Si5S6 (space group #12), ε_[100] = -0.8%, uniaxial by HSE => DOS near E_F (about ±0.4 eV) 0.235 states/eV per atom
Sc4CSeS2 (space group #74), ordered Imma structure with 62% unlike-atom pairs by HSE => DOS near E_F (about ±0.4 eV) 0.264 states/eV per atom
NiSn2P3 (space group #8) by r²SCAN => DOS near E_F (about ±0.4 eV) 0.276 states/eV per atom
MoAu5 (space group #10), (001) in-plane biaxial strain of +1.6% by DFT-LDA => DOS near E_F (about ±0.4 eV) 0.918 states/eV per atom, largest on-site spin moment 0.701 μB
NbWTi2O8 (space group #21) by LAK => DOS near E_F (about ±0.4 eV) 0.445 states/eV per atom
Ti5Pb3 (space group #193), ε_[0001] = -1.2%, uniaxial by GGA-PBEsol => DOS near E_F (about ±0.4 eV) 1.028 states/eV per atom, total energy per atom referenced to zero strain 1.790 meV/atom, axial stress under uniaxial loading (tensile positive) -2.263 GPa
In2CuMnS4 (space group #42) by OFR2 => DOS near E_F (about ±0.4 eV) 0.321 states/eV per atom, spin polarisation near the Fermi level -58.36 %, largest on-site spin moment 3.908 μB
Cu8Ag3 (space group #12) by TM => DOS near E_F (about ±0.4 eV) 0.296 states/eV per atom
IrCoPbO6 (space group #162) by AM05 => DOS near E_F (about ±0.4 eV) 0.682 states/eV per atom, spin polarisation near the Fermi level -16.58 %, largest on-site spin moment 0.443 μB
CoPt2Ni8 (space group #12) by HISS => DOS near E_F (about ±0.4 eV) 0.267 states/eV per atom, spin polarisation near the Fermi level -22.18 %, largest on-site spin moment 1.960 μB
SnSi6CGe6 (space group #8) by HSE => DOS near E_F (about ±0.4 eV) 0.046 states/eV per atom
Hf2OsAl3 (space group #194) by rSCAN => DOS near E_F (about ±0.4 eV) 0.573 states/eV per atom
WCo6Al5 (space group #65), AFM, alternating (001) planes by v2-sregTM => DOS near E_F (about ±0.4 eV) 0.510 states/eV per atom, largest on-site spin moment 0.707 μB
Ta4BC (space group P4/mbm) by SG4 => DOS near E_F (about ±0.4 eV) 0.452 states/eV per atom
ZrMoSn2S8 (space group #12), ε_[100] = -2.4%, uniaxial by GAM => DOS near E_F (about ±0.4 eV) 0.458 states/eV per atom
Cu4P6N12O (space group #217) by r2SCAN+D4 => DOS near E_F (about ±0.4 eV) 0.403 states/eV per atom, spin polarisation near the Fermi level -72.84 %, largest on-site spin moment 0.552 μB
Ga2B4N5P (space group #156) by rVV10 (remark: doubtful) => DOS near E_F (about ±0.4 eV) 0.223 states/eV per atom
W (space group #229) by DFT-LDA => DOS near E_F (about ±0.4 eV) 0.501 states/eV per atom, highest Γ-point phonon frequency of the simulation cell 174.5 cm-1
Hf3TaSe7Te (space group #156) by r2SCAN+rVV10 => DOS near E_F (about ±0.4 eV) 0.257 states/eV per atom
MnSn2 (space group #140) by DFT-LDA => DOS near E_F (about ±0.4 eV) 0.663 states/eV per atom, spin polarisation near the Fermi level -22.42 %, largest on-site spin moment 1.974 μB, magnetocrystalline anisotropy energy E_MCA (positive favors an easy axis) -0.104 meV/atom, magneto-crystalline anisotropy energy (MAE) per volume (positive values favour an easy axis) -0.923 MJ/m³, orbital moment m_orb of the most strongly magnetic element 0.039 μB; vs observed: ordered moment = 2.36 μB (CuAl2 (C16) type, for Mn, 77 K, neutron diffraction)
Ag2CuInS4 (space group #42) by GGA-PBEsol => DOS near E_F (about ±0.4 eV) 0.596 states/eV per atom, total-energy difference E − E(ordered I-4) -1.080 meV/atom
YPtSiGe (space group #63) by GGA-PBEsol => DOS near E_F (about ±0.4 eV) 0.299 states/eV per atom, total-energy difference E − E(ordered C2/m) -51.19 meV/atom
Ga4Sb3As7 (space group #146), at the lattice parameters of Ga4Al3As7 by GGA-PBEsol => DOS near E_F (about ±0.4 eV) 0.365 states/eV per atom
MnIr3 (space group #139), ↑↑↓ by HISS => DOS near E_F (about ±0.4 eV) 0.450 states/eV per atom, spin polarisation near the Fermi level 6.96 %, largest on-site spin moment 4.164 μB
In4SiS3 (space group #13) by DFT-LDA => DOS near E_F (about ±0.4 eV) 0.246 states/eV per atom
Hf2MoCo6Al3 (space group #123) by GGA-PBEsol (remark: doubtful) => DOS near E_F (about ±0.4 eV) 0.690 states/eV per atom, largest on-site spin moment 1.191 μB
USb2 (space group #129) by PBEsol+SOC => DOS near E_F (about ±0.4 eV) 1.638 states/eV per atom, largest on-site spin moment 1.406 μB, maximum absolute m_orb over all atomic sites 2.444 μB; vs observed: ordered moment = 1.9 μB (for U, at a low temperature, by neutron diffraction, on a single crystal)
V2Ni3Zn (space group #123) by MGGAC => DOS near E_F (about ±0.4 eV) 0.760 states/eV per atom
HfZrTi2Ni4Si4 (space group #8), ε_[100] = +0.8%, uniaxial by r²SCAN => DOS near E_F (about ±0.4 eV) 0.598 states/eV per atom
MnF3 (space group #221), ferromagnetic configuration by DFT-LDA => DOS near E_F (about ±0.4 eV) 0.144 states/eV per atom, spin polarisation near the Fermi level 99.44 %, largest on-site spin moment 3.276 μB; vs observed: MnF3 (monoclinic, C2/c): ordered moment = 4 μB (for Mn, neutron diffraction)
RuAuNi4Si6 (space group #25) by WC => DOS near E_F (about ±0.4 eV) 0.301 states/eV per atom
Nb11Ru (space group Immm), +3% uniaxial strain along [010], other dimensions held by GGA-PBEsol => DOS near E_F (about ±0.4 eV) 1.128 states/eV per atom, total energy per atom referenced to zero strain 12.60 meV/atom, axial stress under uniaxial loading (tensile positive) 8.384 GPa